Task: estimate the LDA result for Si substituting for C (next to 3 Nb and 2 Ta) in TaNbC2 (space group P-6m2) (1 in 16) (remark: doubtful).
Answer: density of states within about 0.4 eV of the Fermi level 0.392 states/eV per atom

Q: What does r2SCAN+D3(BJ) give for Te substituting for Se (site 3 of 3) in NbMo3S2Se6 (space group P-6m2) (1 in 18)?
A: The density of states within about 0.4 eV of the Fermi level is 0.191 states/eV per atom.

Task: estimate the r2SCAN result for Cu₂CdGeSe₃S (space group #8).
Answer: density 5.423 g/cm³, mean distance to the nearest neighbour 2.356 Å, lattice constant a 8.058 Å, lattice constant b 8.078 Å, lattice constant c 6.762 Å and β of the conventional cell 126.1 °

In the lab, Ba2LaRuO6 (P-1) shows an ordered moment of 1.96 μB (powder, for Ru, neutron diffraction).
Task: estimate the r2SCAN+rVV10 result for Ba₂LaRuO₆ (space group #2) (remark: not the ground state).
Answer: largest spin moment on one atom 1.818 μB

Q: What does HSE06 give for a neutral sulfur-site vacancy (site 2 of 3) in Co₃NiAs₃S₅ (space group #146) (24-atom simulation cell)?
A: The density of states within about 0.4 eV of the Fermi level is 0.345 states/eV per atom.

Task: estimate the WC+SOC result for a (100) film of YPd₂Au₈ (about 7 Å thick, orientation given in the ordered crystal's axes, with silver in place of the outermost gold).
Answer: calculated band gap 0.00 eV

Q: What does HSE06 give for the (101̄0) surface of Au₂In₆Sn (space group #164) (film thickness 16.1 Å) (remark: doubtful)?
A: The density of states within about 0.2 eV of the Fermi level is 0.289 states/eV per atom.

Q: What does LDA give for AuF₂ (space group #64)?
A: The density of states within about 0.4 eV of the Fermi level is 0.468 states/eV per atom.